{"compound": "fcc nickel", "method": "PBEsol", "magnetic moment [μ_B/atom]": 0.63, "experiment": "saturation moment per atom = 0.6 μB (bulk)"}
{"compound": "Au1 Mn2 Ni1 Sb2(11-20) slab", "space_group": "R3m", "system": "8.6-Å-thick slab", "method": "PBEsol", "magnetic moment [μ_B/atom]": 1.48}
{"compound": "S6 Se1 Sn2 Ta1 Te1 V1", "space_group": "P3m1", "method": "LDA", "magnetic moment [μ_B/atom]": 0.09}
{"compound": "Fe2As", "space_group": "P4/nmm", "method": "r2SCAN", "magnetic moment [μ_B/atom]": 1.62}
{"compound": "Cu2 Hf1 In2 O8 Sn1", "space_group": "Imm2", "method": "LDA", "magnetic moment [μ_B/atom]": 0.01}
{"compound": "lithium vanadium oxyfluoride (Li2VO2F)", "system": "slab cut parallel to the (100) plane, approximately 9 Å thick, indexed in the ordered unit cell, with Mn on the outermost V sites", "method": "PBEsol", "magnetic moment [μ_B/atom]": 0.35}
{"compound": "Ag2 Co1 Cu1(010) slab", "space_group": "C2/m", "system": "8.0-Å-thick slab", "method": "PW91", "magnetic moment [μ_B/atom]": 0.42}
{"compound": "ferrite (elemental iron)", "method": "PW91", "magnetic moment [μ_B/atom]": 2.15, "experiment": "saturation moment per atom = 2.2 μB (bcc, 0 K)"}
{"compound": "monoclinic chromic chloride", "method": "vdW-DF", "magnetic moment [μ_B/atom]": 0.75, "experiment": "CrCl3 (rhombohedral low-temperature phase, R-3): saturation moment per atom = 0.75 μB (in a saturating field, 2 K, magnetization)"}
{"compound": "L10 NiPt(110) slab", "system": "7.7-Å-thick slab", "method": "PBE", "magnetic moment [μ_B/atom]": 0.53}
{"compound": "MnBiInTe4", "space_group": "R3m", "system": "sheet, 2 layers", "method": "PBE+D3(BJ)", "magnetic moment [μ_B/atom]": 0.69}
{"compound": "NbMnP", "space_group": "Pnma", "system": "(010) surface, 5.4 Å film", "method": "r2SCAN", "magnetic moment [μ_B/atom]": 0.99}
{"compound": "europous fluoride (EuF2)", "space_group": "Fm-3m", "method": "PBEsol", "magnetic moment [μ_B/atom]": 2.33}
{"compound": "wolframite-type nickel tungsten oxide", "method": "HSEsol", "remark": "not the ground state", "magnetic moment [μ_B/atom]": 0.33}
{"compound": "Fe3Pt", "system": "(111) film, about 11 Å thick, with Ru for the outermost Fe", "method": "LDA", "magnetic moment [μ_B/atom]": 0.89}
{"compound": "Heusler Co2FeSi(110) slab", "system": "7.8-Å-thick slab", "method": "PBE", "magnetic moment [μ_B/atom]": 1.25}
{"compound": "L10 FeNi(110) slab", "space_group": "P4/mmm", "system": "8.7-Å-thick slab", "method": "r2SCAN", "magnetic moment [μ_B/atom]": 1.80}
{"compound": "B2 CoFe", "space_group": "Pm-3m", "system": "(110) surface, 8.0 Å film", "method": "WC", "magnetic moment [μ_B/atom]": 2.28}
{"compound": "Cr1 Nb1 P1(001) slab", "space_group": "Pnma", "system": "3.7-Å-thick slab", "method": "PBE", "magnetic moment [μ_B/atom]": 0.22}
{"compound": "alpha-cobalt metal(0001) slab", "space_group": "P63/mmc", "system": "15.8-Å-thick slab", "method": "LDA", "magnetic moment [μ_B/atom]": 1.56}
{"compound": "Fe3Ni2", "space_group": "R-3m", "system": "(0001) surface, 4.0 Å film", "method": "PBEsol", "magnetic moment [μ_B/atom]": 1.96}
{"compound": "Ni3 Pt2", "space_group": "C2/m", "method": "LDA", "magnetic moment [μ_B/atom]": 0.51}